DFT results

[r2SCAN] tetragonal Cu₂PdZn₄ (space group I4/mmm, No. 139): electron-phonon resistivity at 300 K = 12.0 uOhm cm
[r2SCAN] trigonal HfN₄VZr₂ (space group P3m1, No. 156): phonon-limited in-plane resistivity ρ_ab at 300 K = 134.6 uOhm cm, c-axis resistivity due to electron-phonon scattering at 300 K = 67.02 uOhm cm, electron-phonon coupling constant λ = 1.050, electronic mean free path ℓ at 300 K = 1.726 nm
[revTPSS] orthorhombic K₂O₆RuTi (space group Amm2, No. 38) (remark: doubtful: it includes the strain energy of another functional's geometry): formation energy = -1.72 eV/atom
[r2SCAN] Ga3Al3P4Bi2 (space group Pmm2), on the lattice of Ga3Al3P4Sb2: computed minimum direct band gap = 0.561 eV
[Stillinger-Weber (force field)] Zn2Cd3S2Te3 (space group Imm2): polycrystalline shear modulus in the Voigt-Reuss-Hill approximation = 26.63 GPa, VRH-averaged elastic modulus E = 68.99 GPa, highest zone-center phonon frequency of the computed cell = 410.6 cm-1, ΔH_mix relative to Cd₅S₂Te₃ (Imm2) and Zn₅S₂Te₃ (Imm2) = -1.435 meV atom⁻¹, ν_VRH = 0.295, isotropic aggregate V_P = 4.098 km/s
[SOGGA] trigonal HgMg₃Se₃Te (space group P3m1, No. 156): atomic volume = 28.0 Å^3/atom
[HSE06] trigonal AgAlS₂ (space group P3m1, No. 156): lattice parameter a = 3.517 Å, c-axis lattice parameter = 6.853 Å, crystallographic density D_x = 4.500 g cm⁻³, average nearest-neighbor distance = 2.411 Å, shortest Al–neighbor distance in the first coordination shell = 2.376 Å, maximum first-shell Al–neighbour separation r_max = 2.460 Å [experiment: a = 3.5, c = 6.84 Å (diffraction); AgAlS2 (chalcopyrite, I-42d): density 3.94 g/cm³]
[MACE-MPA-0+D3(BJ) (machine-learned potential)] triclinic Hg₂SSe (space group P1, No. 1): atomic volume = 25.1 Å^3/atom
[PET-OMat-S (machine-learned potential)] orthorhombic Al₂AsIn₂N₃ (space group Cmm2, No. 35), pressure: 1.5 GPa: lowest q = 0 optical phonon frequency ν_opt (minus sign if imaginary) = 82.31 cm-1
[HSE06] monoclinic AlGaIn₂Sb₄ (space group Cm, No. 8): computed minimum direct band gap = 0.657 eV, harmonic mean of the directional hole effective masses = 0.096 m0
[B3PW91] tetragonal Ge₅Si (space group I4̄m2, No. 119) (remark: doubtful: the k-mesh, or the interpolation on it, may be too coarse): computed bandgap = 1.30 eV
[rVV10] beta-InSe (space group P63/mmc), +2% uniaxial strain along [1-100]: atomic volume = 31.2 Å^3/atom
[PBEsol] cubic PtTi₂W (space group Fm3̄m, No. 225), at the lattice parameters of Ti₂WCu: electron-phonon coupling constant λ = 0.120, electronic mean free path ℓ at 300 K = 20.46 nm
[r²SCANh+SOC] In4PAsSb2 (space group R3m): atomic volume = 30.7 Å^3/atom
[r2SCAN] dolomite-type B₂BaO₆Sn: atomic volume = 12.9 Å^3/atom
[HSE06] rhombohedral Ga₂P₂Sr (space group R3̄m, No. 166): computed minimum direct band gap = 0.977 eV